Computed values

GaSiTe [R-3m, No. 166]; HSE06; theoretical min. direct gap: 1.62 eV
CrTaO4 [I41md, No. 109]; r2SCAN+U; theoretical min. direct gap: 2.66 eV [experimental value: CrTaO4 (alloy, P42/mnm): band gap = 2.82 eV (UV-vis diffuse reflectance)]
Ag2ZnIn2S5 [Cm, No. 8]; HSE06; theoretical min. direct gap: 1.27 eV
Sc2GeTe4 [C2/m]; HSE06; theoretical min. direct gap: 1.27 eV; theoretical density: 5.34 g/cm³; decomposition energy (negative if stable): 45 meV per atom
Y3InO6 [Pnnm, No. 58]; HSE06; theoretical min. direct gap: 4.21 eV; theoretical band gap with SOC: 4.19 eV [experimental value: Y1.5In0.5O3 (alloy, Ia-3): band gap = 4.7 eV (film, UV-vis transmission)]
zircon GdVO4; r2SCAN+U; theoretical min. direct gap: 3.41 eV
CdAlSbTe [R3m]; HSE06; theoretical min. direct gap: 1.70 eV; theoretical band gap with SOC: 1.45 eV; theoretical density: 5.05 g/cm³; decomposition energy (negative if stable): 21 meV per atom
BiSb3Se6 [P21/m, No. 11]; HSE06; theoretical min. direct gap: 1.08 eV; theoretical band gap with SOC: 0.56 eV
AlS [R3m]; HSE06; theoretical min. direct gap: 3.34 eV
Na2MgSnS4 [C2]; HSE06; theoretical min. direct gap: 3.04 eV
BaGa2GeS6 [P1, No. 1]; HSE06; theoretical min. direct gap: 3.55 eV; theoretical band gap with SOC: 3.54 eV; theoretical density: 3.76 g/cm³; decomposition energy (negative if stable): 19 meV per atom [experimental value: BaGa2GeS6 (alloy, R3): band gap = 3.23 eV; BaGa2GeS6 (trigonal, R3): band gap = 3.23 eV, density = 3.902 g/cm³ (X-ray density)]
AgCd2BO4 [I-42m, No. 121]; HSE06; theoretical min. direct gap: 2.12 eV; theoretical density: 6.78 g/cm³; decomposition energy (negative if stable): 76 meV per atom
Ag2SiS3 [Cc, No. 9]; HSE06; theoretical min. direct gap: 2.56 eV; theoretical band gap with SOC: 2.48 eV
Ag2InAlSe4 [I-4]; HSE06; theoretical min. direct gap: 1.58 eV
Cu2MgSiSeS3 [Cm]; r2SCAN; theoretical min. direct gap: 1.89 eV
gamma-In2Se3 [P61, No. 169]; r2SCAN; theoretical min. direct gap: 1.56 eV [experimental value: band gap = 1.81 eV (γ)]
Cd3ZnTe4 [P-43m]; r2SCAN+rVV10; theoretical min. direct gap: 1.29 eV
CaY2BeO5 [Pna21]; PBE0; theoretical min. direct gap: 6.52 eV; theoretical density: 5.10 g/cm³; decomposition energy (negative if stable): 45 meV per atom
BiGaO3 [Pcca]; HSE06; theoretical min. direct gap: 3.18 eV; theoretical band gap with SOC: 2.96 eV; theoretical density: 7.74 g/cm³; decomposition energy (negative if stable): 15 meV per atom
Hg4ZnSe5 [R3m, No. 160]; HSE06+D3; theoretical min. direct gap: 0.16 eV; theoretical band gap with SOC: 0.00 eV; theoretical density: 7.79 g/cm³; decomposition energy (negative if stable): 20 meV per atom
C8N2F4 [C2, No. 5]; HSE06; theoretical min. direct gap: 4.11 eV
Ga2TeSe2 [I41md]; HSE06; theoretical min. direct gap: 2.66 eV
CuMnVO4 [Cmcm]; HSE06; theoretical min. direct gap: 2.80 eV; theoretical density: 4.74 g/cm³; decomposition energy (negative if stable): 27 meV per atom
Ba(BrO3)2 [Fdd2, No. 43]; r2SCANh; theoretical min. direct gap: 6.12 eV; theoretical band gap with SOC: 5.97 eV; theoretical density: 4.03 g/cm³; decomposition energy (negative if stable): 176 meV per atom